- CuInSeS in C2, P1 order with 50% unlike pairs: PET-OMat-S (machine-learned potential) shear modulus (Hill average) 19.92 GPa, Young's modulus (Hill average) 53.25 GPa, highest zone-centre vibration of the computed cell 313.8 cm⁻¹, energy relative to the Cc order 55.13 meV/atom, Poisson's ratio (Hill average) 0.337, longitudinal speed of sound in a polycrystal 3.986 km/s
- C16H4I4N4 in P-1, no. 2, pressure: 1.5 GPa: r2SCAN+D3(BJ) theoretical band gap 1.30 eV
- KSiO2H in Cmcm: PBEsol formation energy -1.42 eV per atom
- HfZr5Se6 in P-62m: TM volume 22.2 Å³ per atom
- pyrite-type iridium(IV) selenide: LDA density of states within about 0.4 eV of the Fermi level 0.708 states/eV per atom, shear modulus (Hill average) 70.74 GPa, Young's modulus (Hill average) 184.7 GPa, elastic constant C11 268.7 GPa, elastic constant C12 102.5 GPa, elastic constant C44 63.51 GPa
- SrCu6F8 in R-3, no. 148: r2SCAN (remark: doubtful) hole mass (harmonic mean over directions) 5.429 m_e
- Ba3Lu2S6 in I4/mmm, no. 139: HSE06 onset of strong absorption (10 per μm) 3.834 eV, reflectance at 589 nm 15.72 %, refractive index at 589 nm 2.314, extinction coefficient at 589 nm 0.000, refractive index at 193 nm 2.223, extinction coefficient at 193 nm 1.326
- Ti2Al3Co3 in R-3m, no. 166: r2SCAN density 5.587 g/cm³, mean distance to the nearest neighbour 2.465 Å, lattice constant a 5.366 Å, lattice constant c 25.28 Å, mean distance from the Co site to its 12 nearest neighbours 2.597 Å
- Hf2SnV2Se10 in P-3m1, no. 164: PET-OMat-S (machine-learned potential) (remark: doubtful: it includes the strain energy of another functional's geometry) formation energy -0.82 eV per atom
- Zr2VSi2 in P4/mbm, no. 127: revTPSS density of states within about 0.2 eV of the Fermi level 0.569 states/eV per atom
- BeAu2SiTeSe3 in P1: PBEsol hole mass (harmonic mean over directions) 0.249 m_e
- BaTl2Se2O8 in R-3m, no. 166, +5.4% shear deformation between [0001] and [11-20]: PBEsol (remark: doubtful) hole mass (harmonic mean over directions) 1.992 m_e
- TiMo3Se2Te6 in P3m1, no. 156, -1.5% (0001) biaxial strain: r2SCAN theoretical band gap 0.00 eV
- Ge3SiC4 in P-6m2, no. 187, uniaxial strain ∥ [11-20]: +2%, transverse dimensions constant: r2SCAN+rVV10 hole mass (harmonic mean over directions) 0.642 m_e, energy relative to the unstrained cell 8.849 meV/atom, uniaxial stress, positive in tension 9.364 GPa
- MgY2Pd3 in P4/mmm, no. 123: r2SCAN+SOC volume 19.6 Å³ per atom
- MgZrRhIn in F-43m, no. 216: SevenNet-0 (machine-learned potential) (remark: without LO-TO splitting) highest zone-center phonon 252 cm⁻¹
- Ir3Te2 in R32: HSE06 (remark: doubtful: it includes the strain energy of another functional's geometry) formation energy 0.04 eV per atom
- C6Cl2N4S2 in P21/c: rVV10 electron effective mass 1.78 electron masses
- PbIn2O4 in Fd-3m, no. 227: BEEF-vdW hole mass (harmonic mean over directions) 1.495 m_e, shear modulus (Hill average) 25.00 GPa, Young's modulus (Hill average) 69.66 GPa, elastic constant C11 137.6 GPa, elastic constant C12 94.56 GPa
- SnPtS2Te2 in P2/m, no. 10: r2SCAN+D3(BJ) mean distance from the Sn site to its 4 nearest neighbours 2.630 Å
- A15 V3Pb in Pm-3n, no. 223: LDA lowest optical phonon at the zone centre (negative if imaginary) 66.83 cm⁻¹
- PtNi5Si6 in Pmm2, no. 25: LDA volume 11.7 Å³ per atom
- Ag2NiPbO4 in P2/m, no. 10: PBEsol (remark: not the ground state) formation energy -0.56 eV per atom
- CaC2-II in C2/c, on the lattice of EuC2: PBEsol theoretical band gap 1.60 eV
- titanium(IV) telluride in P63mc, no. 186: HSE06+D3(BJ) density of states within about 0.2 eV of the Fermi level 0.287 states/eV per atom
- Ir3Rh3Pt2Al8 in Fmm2, no. 42, Fmm2 ordering, 71% unlike pairs: r2SCAN density 11.37 g/cm³, mean distance to the nearest neighbour 2.589 Å, lattice constant a 6.464 Å, lattice constant b 16.41 Å, lattice constant c 8.209 Å
- orthorhombic AgCNS in Pnnm, no. 58: HLE17 median energy of the optical transitions 7.218 eV
- hexagonal LiO in P63/mmc, -4.5% biaxial strain in the (10-10) plane, other dimensions held: ωB97X theoretical band gap 10.46 eV; vs experiment: unstrained LiO (P63/mmc): optical gap = 3.0 eV (powder, 295 K, UV/Vis diffuse reflectance)
- HfZrNbSb in I4/mmm, no. 139: HSE06 volume 20.7 Å³ per atom
- Ir3AlB in R-3m, no. 166: r2SCAN theoretical band gap 0.00 eV
- NiAs-type PtSb: r2SCAN+SOC volume 20.9 Å³ per atom; vs experiment: volume = 20.10 Å³/atom (diffraction)
- SeOI2 in P21/c, no. 14, pressure: 1 GPa: r2SCAN-L electron effective mass 0.94 electron masses